C2H8Br2N4S2Se (P21/c): calculated and measured properties

Volume: measured: 13.92 Å³/atom (diffraction) | calculated: r2SCAN+rVV10 13.55 Å³/atom